Simulation summary

In experiments on CaTiO3 (Pnma), the volume is 11.17 Å³/atom (298 K, diffraction).
Q: What does MACE-MPA-0+D3(BJ) (machine-learned potential) give for cubic calcium titanate [Pm-3m]?
A: The volume is 11.5 Å³ per atom.

Q: What does PBE+D3(BJ) give for In3Ga3As2P4 [Cm] (remark: doubtful: it includes the strain energy of another functional's geometry)?
A: The energy of mixing from InGaAs2 and InGaP2 in the R3m structure is 3.911 meV/atom.